We ran DFT (PBEsol) on neutral Fe on the Co site in Co3NiFe8 in Pm-3m (cell size N_atoms = 24) and found that its N(E) within ~0.4 eV of EF is 0.979 states/eV per atom, its spin polarization near EF is -40.28 %, its total spin moment per cell is 54.22 μ_B and its largest on-site spin moment is 2.704 μ_B.
When Y-site Hf in CaCu5-type YNi5 (on 1 of 6 sublattice sites) is calculated with DFT (PBEsol), the N(E) within ~0.4 eV of EF is 1.194 states/eV per atom, the spin polarization near EF is -18.29 % and the largest on-site spin moment is 0.263 μ_B.
We ran DFT (PBE) on a neutral H interstitial in Mg3Zn5O8 in Pm (32-atom cell) and found that its computed largest energy gap near the Fermi level is 1.423 eV and its computed E_LUMO − E_HOMO is 0.000 eV.
We ran r2SCAN meta-GGA on Hf3NiSi4 in Pm and found that its N(E) within ~0.4 eV of EF is 0.450 states/eV per atom.
When O-site N (next to 1 Ge and 2 Ti) in HfTi2GeO8 in P2/m (on 1 of 16 sublattice sites) is calculated with DFT (PBE), the total spin moment per cell is 1 μ_B and the largest on-site spin moment is 0.586 μ_B.
We ran LDA+SOC on a free-standing 2D crystal of SrHfTe6 in Amm2 (number of layers: 1) (remark: doubtful) and found that its work function is 4.6 eV.
When a (001) slab of β-FeB (film 6.0 angstroms in thickness) is calculated with DFT-LDA, the N(E) within ~0.2 eV of EF is 0.682 states/eV per atom, the spin polarization near EF is -50.73 % and the largest on-site spin moment is 1.869 μ_B.
When the (111) surface of fluorite-type CoSi2 in Fm-3m (18.4 Å film) is calculated with DFT (PBEsol), the mean nearest-neighbour (NN) spacing is 2.291 angstrom, the film thickness measured between the outermost atomic centers is 16.73 angstrom and the minimum distance between any two atoms is 2.272 angstrom.
We ran HSE06@PBE on a (11-20) slab of w-BN (film 8.9 angstroms in thickness) and found that its computed smallest valence-to-conduction band gap at the same k-point is 5.759 eV. Measurements on BN (hexagonal (layered), P63/mmc) find a smallest direct gap of 6.42 eV (film, 300 K, photocurrent excitation spectroscopy).
We ran HSE06 hybrid DFT on a free-standing 2D crystal of Pt3SeS5 and found that its computed bandgap energy is 2.5 eV.
We ran DFT (PBE) on a (10-10) slab of LiAuSn in P63/mmc (film 8.2 angstroms in thickness) and found that its work function is 4.5 eV.
We ran DFT (PBE) on a (010) slab of HfZrTiN3 in Imm2 (film 4.5 angstroms in thickness) and found that its N(E) within ~0.2 eV of EF is 0.507 states/eV per atom.
When a (10-10) slab of AuCuSn2 in P-3m1 (film 11.0 angstroms in thickness) is calculated with DFT (PBEsol), the work function is 4.4 eV.
When Se-site As in NaCl-type CaSe (on 1 of 16 sublattice sites) is calculated with PBE+D3(BJ) (remark: doubtful: the moment doesn't fit the electron count, so bands are partly filled on this k-mesh), the total spin moment per cell is 0.863 μ_B and the largest on-site spin moment is 0.580 μ_B.
When a (110) slab of VCoSi in F-43m (film 3.8 angstroms in thickness) is calculated with DFT-LDA (remark: doubtful: it includes the strain energy of another functional's geometry), the surface energy per unit area is 2.9 J/m2.
We ran PET-MAD-S 1.6+D3(BJ) (machine-learned potential) on a neutral Sb vacancy defect in ordered InAs0.5Sb0.5 in P-4m2 (32-site supercell, all Δμ = 0 relative to the elemental phases) and found that its formation enthalpy is 1.9 eV.